V2NiO3F3 [Pc, no. 7] by PBE+U → V/N 11.3 Å3/atom
SrCu2Ge2 [I4/mmm] by PET-OMat-S (machine-learned potential) → V/N 18.8 Å3/atom
B2 ZrRu [Pm-3m], at 5 GPa by PET-OMAD-S (machine-learned potential) → V/N 16.4 Å3/atom [measured: ZrRu (Pm-3m) at ambient pressure: volume = 17.21 Å³/atom (diffraction)]
calcite LuBO3 [R-3c], -2% biaxial strain in the (0001) plane by PBEsol → V/N 11.1 Å3/atom [measured: unstrained LuBO3 (R-3c): volume = 11.31 Å³/atom (diffraction)]
Ge2SbPO [Cm], -0.75% biaxial strain in the (100) plane by LDA → V/N 20.8 Å3/atom
ordered Sc0.8Al0.2N [Immm, no. 71], +2.4% biaxial strain parallel to (010) by PBEsol → V/N 11.0 Å3/atom
LaScO3 [P3m1] by RPBE → V/N 14.7 Å3/atom [measured: LaScO3 (Pnma): volume = 13.31 Å³/atom (diffraction)]
Cu5FeSe6 [P3m1, no. 156], -3% biaxial strain parallel to (0001) by PET-OMat-S (machine-learned potential) → V/N 19.3 Å3/atom
TiO2-II [Pbcn] by SCAN → V/N 10.2 Å3/atom [measured: TiO2 (P42/mnm): volume = 10.41 Å³/atom (diffraction)]
TaWS3Te [P3m1, no. 156] by r2SCAN+rVV10 → V/N 20.5 Å3/atom
In2PSb [R3m], at 8 GPa by MACE-MPA-0 (machine-learned potential) → V/N 27.5 Å3/atom
vacancy-ordered double perovskite cesium hexachlorotungstate(IV) by revPBE → V/N 37.5 Å3/atom [measured: volume = 29.87 Å³/atom (293 K, diffraction)]
W2Mo2STe7 [Pm, no. 6], uniaxially strained by +2% along [100] by rev-vdW-DF2 → V/N 24.9 Å3/atom
Sr2ZrRuO6 [P4/mmm, no. 123] by PBEsol → V/N 12.9 Å3/atom
In3AlP2N2 [Cm, no. 8] by r2SCAN → V/N 19.0 Å3/atom
YSc2InN4 [R-3m, no. 166] by TPSS → V/N 12.6 Å3/atom
Ti3Ni3Al2 [Pm, no. 6] by MEAM (force field) → V/N 13.8 Å3/atom
CuAu-ordered GaAlAs2 [P-4m2] by LDA → V/N 22.3 Å3/atom
ThMg2 [Fd-3m, no. 227] by r2SCAN → V/N 26.1 Å3/atom [measured: volume = 26.23 Å³/atom (diffraction)]
ordered Cd0.5Zn0.5S [P3m1, no. 156], -1% biaxial strain parallel to (0001) by Stillinger-Weber (force field) → V/N 21.9 Å3/atom
LuNbO4 [P-4m2] by PBE → V/N 11.5 Å3/atom
indium metal [Fm-3m, no. 225] by PET-OMat-S (machine-learned potential) → V/N 27.5 Å3/atom [measured: In (I4/mmm): volume = 26.02 Å³/atom (diffraction)]
InLiO [P4/mmm, no. 123] by SevenNet-0 (machine-learned potential) → V/N 13.9 Å3/atom
Ti2GeO6 [C2] by PBEsol (remark: doubtful) → V/N 17.1 Å3/atom
ordered Na0.8Li0.2Br [I4/mmm, no. 139], uniaxially strained by -1% along [001] by PBE → V/N 26.2 Å3/atom
MoRu2Ir2Al4 [P3m1] by r2SCAN → V/N 16.8 Å3/atom
trigonal tellurium by SevenNet-l3i5 (machine-learned potential) → V/N 35.4 Å3/atom [measured: volume = 33.94 Å³/atom (diffraction)]
InAlP2 [P-4m2] by PET-OMat-S (machine-learned potential) → V/N 23.4 Å3/atom
Ba2CaWS6 [I4/m, no. 87], +2% biaxial strain parallel to (100) by CHGNet 0.3.0+D3(BJ) (machine-learned potential) → V/N 24.6 Å3/atom
In6As5N [P31m] by PBEsol → V/N 25.6 Å3/atom
W2S3Se [P3m1] by PET-OMAD-S+D3(BJ) (machine-learned potential) → V/N 17.1 Å3/atom
LiCl [P63mc] by PET-MAD-S 1.6 (machine-learned potential) → V/N 20.5 Å3/atom [measured: LiCl (Fm-3m): volume = 17.00 Å³/atom (diffraction)]